[GGA-PBE] HfMoN2 (space group P-6m2, no. 187), (11-20) slab, 9.1 Å film: density of states within about 0.2 eV of the Fermi level = 0.556 states/eV per atom
[HSE06 hybrid DFT] Sn2PbGeSi8 (space group Cm, no. 8) (remark: doubtful: it includes the strain energy of another functional's geometry): energy of mixing from Sn3GeSi8 and Pb3GeSi8 in the Cm structure = 0.235 meV/atom
[GGA-PBEsol] bismuth(III) phosphate (BiPO4) (space group Cmcm, no. 63): volume = 13.4 Å³ per atom [expt.: BiPO4 (P21/m): volume 13.44 Å³/atom (diffraction)]
[SCAN] Cs2TlInI4 (space group P2/m, no. 10) (remark: doubtful: it includes the strain energy of another functional's geometry): energy of mixing from CsTlI2 and CsInI2 in the P-3m1 structure = 0.008 meV/atom
[PET-MAD-S 1.6 (machine-learned potential)] fluorite-type lutetium dihydride (space group Fm-3m, no. 225), neutral C interstitial, 24-atom cell, H-rich: defect formation energy = 1.03 eV
[GGA-PBEsol] PdNiSi2 (space group Pmn2_1, no. 31), (010) slab, 16.1 Å film: work function = 4.83 eV
[GGA-PBE] sulvanite-type copper tantalum sulfide: energy of formation = -0.63 eV per atom
[GGA-PBEsol] Ga3P2As (space group P1), neutral P vacancy (site 3 of 4), 24-atom cell, from the pure elements: defect formation energy = 3.17 eV
[DFT-LDA] zinc(II) oxide (ZnO), (10-10) slab, 5.7 Å film: ionization potential = 6.28 eV [expt.: ionisation energy 7.82 eV ((10-10) face)]
[GGA-PBEsol] Sr2LaRuO6 (space group R-3, no. 148), Hf atom occupying a La lattice site, 1 in 4 (remark: not the ground state): largest spin moment on one atom = 1.463 μB
[PBE+D3] InGaAsSb (space group P3m1, no. 156), (11-20) slab, 8.6 Å film (remark: doubtful: it includes the strain energy of another functional's geometry): surface energy = 0.38 J/m²
[GGA-PBEsol] SnSi3 (space group P3m1, no. 156), (11-20) slab, 4.0 Å film, hydrogen-capped: electron affinity = 2.82 eV
[GGA-PBEsol] GaAl4As5 (space group Imm2, no. 44): volume = 23.0 Å³ per atom
[SevenNet-l3i5 (machine-learned potential)] NbTi3O8 (space group Pmm2, no. 25), Bi atom occupying a Ti lattice site (site 1 of 3), 1 in 6: substitution energy = 4.61 eV
[vdW-DF-cx] HfZrCN (space group P3m1, no. 156): density of states within about 0.4 eV of the Fermi level = 0.318 states/eV per atom
[r2SCAN meta-GGA] Nb2O5 (space group Pbam), N substituting for O (site 2 of 3), 1 in 20: net spin moment of the cell = 1 μB, largest spin moment on one atom = 0.563 μB
[HSE06@PBE] In3GaP2As2 (space group Cm, no. 8), (010) slab, 8.3 Å film: electron affinity = 3.68 eV
[rVV10] stannous oxide (SnO) (space group Pmn2_1, no. 31), 2D form, 3 layers: electron affinity = 3.46 eV [expt.: SnO (P4/nmm): electron affinity 3.8 eV (printed film about 4 nm thick, UPS)]
[PBE+D3(BJ)] SnPtSSe3 (space group P3m1), As substituting for Se (site 1 of 3), 1 in 12: lattice constant a = 3.794 Å, lattice constant c = 10.35 Å, mean distance from the doped site to its 3 nearest neighbours = 2.508 Å, change in volume per atom = -1.817 %
[PET-OMat-S (machine-learned potential)] Ni3Ge2 (space group P-6m2, no. 187): volume = 13.2 Å³ per atom
[MACE-MPA-0 (machine-learned potential)] Sc2GaN3 (space group Immm, no. 71), O atom occupying a N lattice site (site 1 of 2), 1 in 15: substitution energy = -3.40 eV
[HSE06@PBE] Cd2MgS3 (space group P3m1, no. 156), (11-20) slab, 4.1 Å film: ionization potential = 6.89 eV
[WC] RhCuAl2 (space group P4/mmm, no. 123): density of states within about 0.4 eV of the Fermi level = 0.314 states/eV per atom
[rSCAN] CuPt-ordered Ga2PAs (space group R3m, no. 160), neutral Ga antisite on the As site, 28-atom cell, from the pure elements (remark: doubtful: it includes the strain energy of another functional's geometry): defect formation energy = 2.52 eV
[GGA-PBE] tantalum diselenide (TaSe2), 2D form (remark: doubtful): density of states within about 0.4 eV of the Fermi level = 0.646 states/eV per atom
[rev-vdW-DF2] NbWSe3Te (space group P3m1, no. 156), As atom occupying a Se lattice site (site 3 of 3), under -1% of biaxial strain in the (0001) plane, 1 in 12 (remark: doubtful): density of states within about 0.4 eV of the Fermi level = 0.573 states/eV per atom
[GGA-PBEsol] Sc4InAl3N8 (space group P2/m, no. 10): bulk modulus = 214 GPa
[GGA-PBEsol] WMo, thin film exposing the (001) face, about 13 Å thick ({110} on the underlying cubic axes), with Nb for the outermost Mo: work function = 4.70 eV
[BLYP+D3] CaZnO2 (space group R-3m, no. 166), (11-20) slab, 4.8 Å film: ionization potential = 3.16 eV
[LAK] zinc-blende InSb (space group F-43m), neutral Sb-on-In antisite, 32-atom cell: net spin moment of the cell = 0.069 μB, largest spin moment on one atom = 0.008 μB
[optB88-vdW] TaNbN2 (space group Pmm2, no. 25), O atom occupying a N lattice site (next to 2 Nb and 4 Ta), 6.25% O: density of states within about 0.4 eV of the Fermi level = 0.081 states/eV per atom
[GGA-PBE] Fe2CoAl (space group P4/mmm), (110) surface, 3.8 Å film: work function = 4.33 eV